compound, space group, case, lab value, theory, average volume per atom [A^3/atom]
CsRb2InBr4, P2/m, -, -, GGA-PBEsol, 40
tetragonal Al1 B1 Ga2 N4, No. 111, -, -, r²SCAN, 10
zinc-blende BP, F-43m, -2.4% uniaxial strain along [001], unstrained BP (F-43m): volume = 11.77 Å³/atom (diffraction), r²SCAN, 11
hexagonal B1 N1, No. 187, -, B1 N1 (F-43m): volume = 5.91 Å³/atom (diffraction), LDA, 9
ScGaAlN3, P63mc, -, -, PET-MAD-S 1.6 (machine-learned potential), 12
hexagonal Al3 Cu2 Ni1 Zr3, No. 189, -, -, GGA-PBEsol, 16
Sn2AsI, R-3m, -, -, GGA-PBEsol, 30
trigonal Al1 Mg1 Pb2 Y1, No. 156, -, -, GGA-PBEsol, 27
trigonal In4 N1 P2 Sb1, No. 156, -, -, HSE, 25
tetragonal Ga2 In1 N3, No. 119, -1.5% uniaxial strain along [001], -, GFN1-xTB (tight binding), 14
Mg2CdIr9, Imm2, -, -, mBEEF, 14
Li3YAs2, P-3m1, -, -, GGA-PBEsol, 17
tetragonal Au1 Ga1 La4, No. 123, -, -, WC, 28
tetragonal Cd1 Hg2 Te4 Zn1, No. 82, -, -, LDA, 32
cubic Cu1 In1 Zn1, No. 216, -, -, HSE, 19
CuPt-ordered InAlP₂, No. 160, at 3 GPa, -, GFN1-xTB (tight binding), 23